First-principles data

Experimentally, SnO2 (P42/mnm) has a volume of 11.91 Å³/atom (diffraction).
Q: What does DFT (PBEsol) give for stannic oxide (space group P3_221, trigonal)?
A: The volume is 16.5 Å³ per atom.